Computed values

Formula, Space group, Method, Remark, Result, expt.
IrFe, R-3m, LDA, -, mean density of states in a window of roughly ±0.4 eV centred on EF 1.042 states/eV per atom; largest on-site spin moment 2.162 Bohr magnetons, -
ZnGeN2 (zinc germanium dinitride), P-6m2, vdW-DF-cx, without LO-TO splitting, highest Γ-point phonon frequency 661 cm⁻¹, "ZnGeN2 (Pna21): highest zone-centre phonon 785.9 cm⁻¹ (single crystal, polarized micro-Raman)"